Calculated properties

Rb2SnTe4 in P21/m | Boltzmann equation in r2SCAN+rVV10 | share of the lattice thermal conductivity that is tunnelling between modes at 300 K by the Boltzmann equation in r2SCAN 31.00 % | ratio of the best direction's lattice thermal conductivity to the worst's at 300 K by the Boltzmann equation in r2SCAN 1.89 | lattice thermal conductivity in its worst direction at 300 K by the Boltzmann equation in r2SCAN 0.23 W/(m K) | mean width of the phonons, as a share of their frequency, at 300 K by the Boltzmann equation in r2SCAN 6.70 % | mean lattice thermal conductivity in r2SCAN with dispersion forces at 300 K 0.33 W/(m K)
ferroelectric LiNbO3 in R3c | Boltzmann equation in r2SCAN | share of the lattice thermal conductivity that is tunnelling between modes at 300 K by the Boltzmann equation in r2SCAN 10.00 % | ratio of the best direction's lattice thermal conductivity to the worst's at 300 K by the Boltzmann equation in r2SCAN 1.34 | lattice thermal conductivity in its worst direction at 300 K by the Boltzmann equation in r2SCAN 4.12 W/(m K) | mean width of the phonons, as a share of their frequency, at 300 K by the Boltzmann equation in r2SCAN 3.00 % | mean lattice thermal conductivity in r2SCAN at 300 K 4.6 W/(m K); vs lab value: thermal conductivity = 4.6 W/(m K)
Al₆Mg₅O₁₄ in P1̄ | Boltzmann equation in r2SCAN | share of the lattice thermal conductivity that is tunnelling between modes at 300 K by the Boltzmann equation in r2SCAN 8.88 % | mean width of the phonons, as a share of their frequency, at 300 K by the Boltzmann equation in r2SCAN 1.06 %
rocksalt ScN in Fm3̄m | Boltzmann equation in r2SCAN | share of the lattice thermal conductivity that is tunnelling between modes at 300 K by the Boltzmann equation in r2SCAN 0.46 % | ratio of the best direction's lattice thermal conductivity to the worst's at 300 K by the Boltzmann equation in r2SCAN 1.00 | lattice thermal conductivity in its worst direction at 300 K by the Boltzmann equation in r2SCAN 39.35 W/(m K) | mean width of the phonons, as a share of their frequency, at 300 K by the Boltzmann equation in r2SCAN 1.26 % | mean lattice thermal conductivity in r2SCAN at 300 K 39.35 W/(m K); vs lab value: thermal conductivity = 27.9 W/(m K) (cubic)
MnCaGe in P4/nmm | Boltzmann equation in r2SCAN | share of the lattice thermal conductivity that is tunnelling between modes at 300 K by the Boltzmann equation in r2SCAN 1.43 % | mean width of the phonons, as a share of their frequency, at 300 K by the Boltzmann equation in r2SCAN 0.58 %
chalcopyrite SnZnP₂ | Boltzmann equation in r2SCAN | share of the lattice thermal conductivity that is tunnelling between modes at 300 K by the Boltzmann equation in r2SCAN 0.45 % | ratio of the best direction's lattice thermal conductivity to the worst's at 300 K by the Boltzmann equation in r2SCAN 1.02 | lattice thermal conductivity in its worst direction at 300 K by the Boltzmann equation in r2SCAN 37.97 W/(m K) | mean width of the phonons, as a share of their frequency, at 300 K by the Boltzmann equation in r2SCAN 0.36 % | mean lattice thermal conductivity in r2SCAN at 300 K 38.28 W/(m K); vs lab value: thermal conductivity = 4.2 W/(m K) (polycrystal, 300 K, flash thermal diffusivity)
C in Fd3̄m | Boltzmann equation in r2SCAN | share of the lattice thermal conductivity that is tunnelling between modes at 300 K by the Boltzmann equation in r2SCAN 0.00 % | ratio of the best direction's lattice thermal conductivity to the worst's at 300 K by the Boltzmann equation in r2SCAN 1.00 | lattice thermal conductivity in its worst direction at 300 K by the Boltzmann equation in r2SCAN 2320.69 W/(m K) | mean width of the phonons, as a share of their frequency, at 300 K by the Boltzmann equation in r2SCAN 0.00 % | mean lattice thermal conductivity in r2SCAN at 300 K 2320.7 W/(m K); vs lab value: thermal conductivity = 2200 W/(m K) (300 K)
CaAl2O4 in P21/c | Boltzmann equation in r2SCAN | share of the lattice thermal conductivity that is tunnelling between modes at 300 K by the Boltzmann equation in r2SCAN 30.57 % | ratio of the best direction's lattice thermal conductivity to the worst's at 300 K by the Boltzmann equation in r2SCAN 1.15 | mean width of the phonons, as a share of their frequency, at 300 K by the Boltzmann equation in r2SCAN 2.15 %
Al₂SeO₆ in P3̄1m | Boltzmann equation in r2SCAN | share of the lattice thermal conductivity that is tunnelling between modes at 300 K by the Boltzmann equation in r2SCAN 1.36 % | ratio of the best direction's lattice thermal conductivity to the worst's at 300 K by the Boltzmann equation in r2SCAN 1.38 | lattice thermal conductivity in its worst direction at 300 K by the Boltzmann equation in r2SCAN 31.25 W/(m K) | mean width of the phonons, as a share of their frequency, at 300 K by the Boltzmann equation in r2SCAN 0.62 % | mean lattice thermal conductivity at 300 K by the Boltzmann equation in r2SCAN 35.18 W/(m K) | mean lattice thermal conductivity in r2SCAN at 300 K in grains of 20 nm 12.8 W/(m K)
Hf₇Ba₂O₁₆ in R3̄ | Boltzmann equation in r2SCAN | share of the lattice thermal conductivity that is tunnelling between modes at 300 K by the Boltzmann equation in r2SCAN 13.99 % | ratio of the lattice thermal conductivity in r2SCAN at 300 K in the best direction to that in the worst 1.6 | lattice thermal conductivity in r2SCAN at 300 K in the worst direction 3.93 W/(m K) | mean width of the phonons, as a share of their frequency, in r2SCAN at 300 K 2.7 % | mean lattice thermal conductivity at 300 K by the Boltzmann equation in r2SCAN 4.67 W/(m K)
PdSe₂ in C2/c | Boltzmann equation in r2SCAN | share of the lattice thermal conductivity that is tunnelling between modes at 300 K by the Boltzmann equation in r2SCAN 0.73 % | ratio of the best direction's lattice thermal conductivity to the worst's at 300 K by the Boltzmann equation in r2SCAN 2.33 | lattice thermal conductivity in its worst direction at 300 K by the Boltzmann equation in r2SCAN 4.93 W/(m K) | mean width of the phonons, as a share of their frequency, at 300 K by the Boltzmann equation in r2SCAN 0.63 % | mean lattice thermal conductivity at 300 K by the Boltzmann equation in r2SCAN 8.26 W/(m K) | mean lattice thermal conductivity in r2SCAN at 300 K in grains of 50 nm 4.2 W/(m K); vs lab value: PdSe2 (Pbca): thermal conductivity = 25.35 W/(m K) (nanostructure, 7.2 nm, in the basal plane, 295 K, micro-Raman thermometry)
BeGeP₂ in Pna2₁ | Boltzmann equation in r2SCAN | share of the lattice thermal conductivity that is tunnelling between modes at 300 K by the Boltzmann equation in r2SCAN 0.19 % | ratio of the best direction's lattice thermal conductivity to the worst's at 300 K by the Boltzmann equation in r2SCAN 1.01 | lattice thermal conductivity in its worst direction at 300 K by the Boltzmann equation in r2SCAN 52.32 W/(m K) | mean width of the phonons, as a share of their frequency, at 300 K by the Boltzmann equation in r2SCAN 0.23 % | mean lattice thermal conductivity in r2SCAN at 300 K 52.6 W/(m K)
Ba₂GeSb₄S₁₀ in P4₂/mbc | Boltzmann equation in r2SCAN+rVV10 | share of the lattice thermal conductivity that is tunnelling between modes at 300 K by the Boltzmann equation in r2SCAN 39.18 % | mean width of the phonons, as a share of their frequency, at 300 K by the Boltzmann equation in r2SCAN 4.77 %
ordered Ge₀.₇₅Si₀.₂₅O₂ in P3₂21 | Boltzmann equation in r2SCAN | share of the lattice thermal conductivity that is tunnelling between modes at 300 K by the Boltzmann equation in r2SCAN 10.59 % | ratio of the best direction's lattice thermal conductivity to the worst's at 300 K by the Boltzmann equation in r2SCAN 2.45 | lattice thermal conductivity in r2SCAN at 300 K in the worst direction 3.50 W/(m K) | mean width of the phonons, as a share of their frequency, at 300 K by the Boltzmann equation in r2SCAN 1.61 % | mean lattice thermal conductivity at 300 K by the Boltzmann equation in r2SCAN 5.18 W/(m K)
WLu₂O₆ in P2/c | Boltzmann equation in r2SCAN | share of the lattice thermal conductivity that is tunnelling between modes at 300 K by the Boltzmann equation in r2SCAN 9.65 % | ratio of the best direction's lattice thermal conductivity to the worst's at 300 K by the Boltzmann equation in r2SCAN 1.30 | lattice thermal conductivity in its worst direction at 300 K by the Boltzmann equation in r2SCAN 4.38 W/(m K) | mean width of the phonons, as a share of their frequency, at 300 K by the Boltzmann equation in r2SCAN 1.95 % | mean lattice thermal conductivity in r2SCAN at 300 K 5.1 W/(m K)
AuBa₂P in Cmcm | Boltzmann equation in r2SCAN+rVV10 | share of the lattice thermal conductivity that is tunnelling between modes at 300 K by the Boltzmann equation in r2SCAN 19.52 % | ratio of the best direction's lattice thermal conductivity to the worst's at 300 K by the Boltzmann equation in r2SCAN 1.45 | lattice thermal conductivity in its worst direction at 300 K by the Boltzmann equation in r2SCAN 0.54 W/(m K) | mean width of the phonons, as a share of their frequency, at 300 K by the Boltzmann equation in r2SCAN 5.75 % | mean lattice thermal conductivity at 300 K by the Boltzmann equation in r2SCAN 0.65 W/(m K)
Fe₂YLuLi₂H₁₂ in P3m1 | Boltzmann equation in r2SCAN | share of the lattice thermal conductivity that is tunnelling between modes at 300 K by the Boltzmann equation in r2SCAN 3.00 % | ratio of the best direction's lattice thermal conductivity to the worst's at 300 K by the Boltzmann equation in r2SCAN 1.33 | lattice thermal conductivity in its worst direction at 300 K by the Boltzmann equation in r2SCAN 5.43 W/(m K) | mean width of the phonons, as a share of their frequency, in r2SCAN at 300 K 3.4 % | mean lattice thermal conductivity in r2SCAN at 300 K 6.62 W/(m K)
BeB₂S₄ in Pc | Boltzmann equation in r2SCAN | share of the lattice thermal conductivity that is tunnelling between modes at 300 K by the Boltzmann equation in r2SCAN 0.34 % | ratio of the best direction's lattice thermal conductivity to the worst's at 300 K by the Boltzmann equation in r2SCAN 1.31 | lattice thermal conductivity in its worst direction at 300 K by the Boltzmann equation in r2SCAN 37.64 W/(m K) | mean width of the phonons, as a share of their frequency, at 300 K by the Boltzmann equation in r2SCAN 0.39 % | mean lattice thermal conductivity in r2SCAN at 300 K 43.1 W/(m K)
Ga₂Te₅ in Cmc2₁ | Boltzmann equation in r2SCAN+rVV10 | share of the lattice thermal conductivity that is tunnelling between modes at 300 K by the Boltzmann equation in r2SCAN 2.65 % | ratio of the best direction's lattice thermal conductivity to the worst's at 300 K by the Boltzmann equation in r2SCAN 7.93 | lattice thermal conductivity in its worst direction at 300 K by the Boltzmann equation in r2SCAN 0.75 W/(m K) | mean width of the phonons, as a share of their frequency, at 300 K by the Boltzmann equation in r2SCAN 1.43 % | mean lattice thermal conductivity at 300 K by the Boltzmann equation in r2SCAN 2.70 W/(m K)
WAl₆O₁₂ in R3̄ | Boltzmann equation in r2SCAN | share of the lattice thermal conductivity that is tunnelling between modes at 300 K by the Boltzmann equation in r2SCAN 6.21 % | ratio of the best direction's lattice thermal conductivity to the worst's at 300 K by the Boltzmann equation in r2SCAN 1.13 | lattice thermal conductivity in r2SCAN at 300 K in the worst direction 13.1 W/(m K) | mean width of the phonons, as a share of their frequency, at 300 K by the Boltzmann equation in r2SCAN 0.80 % | mean lattice thermal conductivity at 300 K by the Boltzmann equation in r2SCAN 14.28 W/(m K)
GaScO₃ in P6₃cm | Boltzmann equation in r2SCAN | share of the lattice thermal conductivity that is tunnelling between modes at 300 K by the Boltzmann equation in r2SCAN 6.00 % | ratio of the best direction's lattice thermal conductivity to the worst's at 300 K by the Boltzmann equation in r2SCAN 1.04 | lattice thermal conductivity in its worst direction at 300 K by the Boltzmann equation in r2SCAN 12.85 W/(m K) | mean width of the phonons, as a share of their frequency, at 300 K by the Boltzmann equation in r2SCAN 1.70 % | mean lattice thermal conductivity in r2SCAN at 300 K 13.0 W/(m K)
GeRe₂O₆ in Pbcn | Boltzmann equation in r2SCAN | share of the lattice thermal conductivity that is tunnelling between modes at 300 K by the Boltzmann equation in r2SCAN 1.00 % | mean width of the phonons, as a share of their frequency, at 300 K by the Boltzmann equation in r2SCAN 0.60 %
BeCl2 in I-42d | Boltzmann equation in r2SCAN+rVV10 | share of the lattice thermal conductivity that is tunnelling between modes at 300 K by the Boltzmann equation in r2SCAN 3.00 % | ratio of the lattice thermal conductivity in r2SCAN with dispersion forces at 300 K in the best direction to that in the worst 1.3 | lattice thermal conductivity in its worst direction at 300 K by the Boltzmann equation in r2SCAN 4.53 W/(m K) | mean width of the phonons, as a share of their frequency, in r2SCAN with dispersion forces at 300 K 1.3 % | mean lattice thermal conductivity at 300 K by the Boltzmann equation in r2SCAN 5.05 W/(m K)
trirutile-type MgBi₂O₆ | Boltzmann equation in r2SCAN | share of the lattice thermal conductivity that is tunnelling between modes at 300 K by the Boltzmann equation in r2SCAN 1.83 % | ratio of the lattice thermal conductivity in r2SCAN at 300 K in the best direction to that in the worst 1 | lattice thermal conductivity in r2SCAN at 300 K in the worst direction 13.26 W/(m K) | mean width of the phonons, as a share of their frequency, in r2SCAN at 300 K 1.2 % | mean lattice thermal conductivity at 300 K by the Boltzmann equation in r2SCAN 13.44 W/(m K)
GaO in Imm2 | Boltzmann equation in r2SCAN | share of the lattice thermal conductivity that is tunnelling between modes at 300 K by the Boltzmann equation in r2SCAN 0.20 % | ratio of the lattice thermal conductivity in r2SCAN at 300 K in the best direction to that in the worst 1.9 | lattice thermal conductivity in r2SCAN at 300 K in the worst direction 22.82 W/(m K) | mean width of the phonons, as a share of their frequency, in r2SCAN at 300 K 0.8 % | mean lattice thermal conductivity at 300 K by the Boltzmann equation in r2SCAN 32.72 W/(m K)
SnSr₃I₂ in C2/c | Boltzmann equation in r2SCAN+rVV10 | share of the lattice thermal conductivity that is tunnelling between modes at 300 K by the Boltzmann equation in r2SCAN 16.72 % | ratio of the best direction's lattice thermal conductivity to the worst's at 300 K by the Boltzmann equation in r2SCAN 1.51 | lattice thermal conductivity in its worst direction at 300 K by the Boltzmann equation in r2SCAN 0.73 W/(m K) | mean width of the phonons, as a share of their frequency, at 300 K by the Boltzmann equation in r2SCAN 3.33 % | mean lattice thermal conductivity at 300 K by the Boltzmann equation in r2SCAN 0.93 W/(m K)
Zn₂HgSb₃ in Pbca | Boltzmann equation in r2SCAN | share of the lattice thermal conductivity that is tunnelling between modes at 300 K by the Boltzmann equation in r2SCAN 24.19 % | mean width of the phonons, as a share of their frequency, at 300 K by the Boltzmann equation in r2SCAN 5.47 % | mean lattice thermal conductivity at 300 K by the Boltzmann equation in r2SCAN 0.63 W/(m K)
keutschite (Cu₂AgAsS₄) | Boltzmann equation in r2SCAN | share of the lattice thermal conductivity that is tunnelling between modes at 300 K by the Boltzmann equation in r2SCAN 11.46 % | ratio of the best direction's lattice thermal conductivity to the worst's at 300 K by the Boltzmann equation in r2SCAN 1.27 | lattice thermal conductivity in its worst direction at 300 K by the Boltzmann equation in r2SCAN 1.06 W/(m K) | mean width of the phonons, as a share of their frequency, at 300 K by the Boltzmann equation in r2SCAN 4.30 % | mean lattice thermal conductivity at 300 K by the Boltzmann equation in r2SCAN 1.25 W/(m K)
clinopyroxene ZnSiO3 in C2/c | Boltzmann equation in r2SCAN | share of the lattice thermal conductivity that is tunnelling between modes at 300 K by the Boltzmann equation in r2SCAN 17.40 % | ratio of the best direction's lattice thermal conductivity to the worst's at 300 K by the Boltzmann equation in r2SCAN 2.53 | lattice thermal conductivity in its worst direction at 300 K by the Boltzmann equation in r2SCAN 2.19 W/(m K) | mean width of the phonons, as a share of their frequency, at 300 K by the Boltzmann equation in r2SCAN 3.09 % | mean lattice thermal conductivity at 300 K by the Boltzmann equation in r2SCAN 3.31 W/(m K) | mean lattice thermal conductivity in r2SCAN at 300 K in grains of 20 nm 2.2 W/(m K)
Mg₂SiO₄ in Fd3̄m | Boltzmann equation in r2SCAN | share of the lattice thermal conductivity that is tunnelling between modes at 300 K by the Boltzmann equation in r2SCAN 1.95 % | ratio of the best direction's lattice thermal conductivity to the worst's at 300 K by the Boltzmann equation in r2SCAN 1.00 | lattice thermal conductivity in its worst direction at 300 K by the Boltzmann equation in r2SCAN 33.37 W/(m K) | mean width of the phonons, as a share of their frequency, at 300 K by the Boltzmann equation in r2SCAN 0.79 % | mean lattice thermal conductivity in r2SCAN at 300 K 33.37 W/(m K); vs lab value: Mg2SiO4 (forsterite, Pnma): thermal conductivity = 3 W/(m K) (ceramic, 298 K)
Al₂SiSe in I4̄2d | Boltzmann equation in r2SCAN | share of the lattice thermal conductivity that is tunnelling between modes at 300 K by the Boltzmann equation in r2SCAN 1.00 % | ratio of the best direction's lattice thermal conductivity to the worst's at 300 K by the Boltzmann equation in r2SCAN 1.06 | lattice thermal conductivity in its worst direction at 300 K by the Boltzmann equation in r2SCAN 17.42 W/(m K) | mean width of the phonons, as a share of their frequency, at 300 K by the Boltzmann equation in r2SCAN 0.80 % | mean lattice thermal conductivity in r2SCAN at 300 K 18.1 W/(m K)
PON in P41 | Boltzmann equation in r2SCAN | share of the lattice thermal conductivity that is tunnelling between modes at 300 K by the Boltzmann equation in r2SCAN 3.00 % | ratio of the best direction's lattice thermal conductivity to the worst's at 300 K by the Boltzmann equation in r2SCAN 1.40 | lattice thermal conductivity in r2SCAN at 300 K in the worst direction 11.7 W/(m K) | mean width of the phonons, as a share of their frequency, at 300 K by the Boltzmann equation in r2SCAN 1.50 % | mean lattice thermal conductivity at 300 K by the Boltzmann equation in r2SCAN 13.23 W/(m K)